Simulation summary

compound & space group & system & experiment & functional & result \\
\hline
Li$_{2}$CoCl$_{4}$ & Cmmm, #65 & double counting: following, kelvin: 600 & - & PBEsol+DMFT at 600 K, paramagnetic & paramagnetic DFT+DMFT gap 4.5 eV; largest PM-state long-lived site magnetic moment along one axis calculated with DMFT 2.9 μ_B; largest DMFT instantaneous on-site magnetic moment (z component) 2.93 μ_B \\
Mn$_{3}$(BF$_{4}$)$_{2}$F$_{4}$ & C2, #5 & - & - & r2SCAN+U & largest atom-resolved magnetic moment 4.18 μ_B; saturation magnetic polarisation J$_{s}$ 0.00 T; E(lowest non-FM order) − E(FM) -15 meV per magnetic atom \\
MnCoIrSb & F$\bar{4}$3m, #216 & - & - & r2SCAN meta-GGA & D$_{calc}$ 11.93 g/cm^3; energy of cohesion 4.61 eV/atom; density of states at the Fermi energy 0.22 per eV per atom \\
PbP$_{2}$O$_{6}$ & P$\bar{1}$, #2 & - & - & r2SCAN+rVV10 & enthalpy of formation -2.19 eV/atom \\
Al2VO4(PO4) & I-4 & - & - & r2SCAN+U & total magnetic moment per atom 0.00 μB/atom \\
NbCoSn & F-43m & - & - & HSE06 hybrid DFT & calculated bandgap 1.44 eV \\
anti-K2NiF4-type Ca$_{4}$As$_{2}$O & - & - & - & AFQMC on cohesion (with the RPA's size correction) & E$_{coh}$ (AFQMC) 4.14 eV/atom; fraction of the cohesive energy due to electron correlation 36 % \\
GdVN$_{2}$S & Cmcm, #63 & - & - & DFT (PBE) & V/N 14.0 A^3/atom \\
InSbO$_{4}$ & P2$_{1}$2$_{1}$2, #18 & - & - & r2SCANh & calculated bandgap 2.65 eV \\
MnAs & F-43m & - & MnAs (Pnma): volume 16.73 Å³/atom (diffraction) & r2SCAN meta-GGA & V/N 23.4 A^3/atom \\
SrGa$_{2}$Se$_{4}$ & Cccm, #66 & - & - & HSEsol & enthalpy of formation -1.22 eV/atom \\
Ca$_{2}$Ni$_{3}$F$_{12}$ & P312, #149 & - & - & r2SCAN+U & enthalpy of formation -2.77 eV/atom \\
Rb3FeF5 & P4/mmm & - & - & r2SCAN+U & calculated bandgap 2.85 eV \\
CeMnSi$_{2}$ & Cmcm, #63 & - & ordered moment 2.24 μB (for Mn, give or take 0.15, at 2 K, by neutron diffraction), saturation moment per atom 0.5 μB (powder, 4.2 K, magnetisation extrapolated to infinite field) & r2SCAN meta-GGA & largest atom-resolved magnetic moment 3.41 μ_B; saturation magnetic polarisation J$_{s}$ 0.00 T; abs(P(E$_{F}$)) 0.0 %; E(lowest non-FM order) − E(FM) -71 meV per magnetic atom \\
MnFeAlSn & I$\bar{4}$m2, #119 & - & - & r2SCAN meta-GGA & total magnetic moment per atom 0.00 μB/atom \\
BaB$_{2}$OF$_{6}$ & C2/c, #15 & - & - & DFT (PBE) & calculated bandgap 6.56 eV \\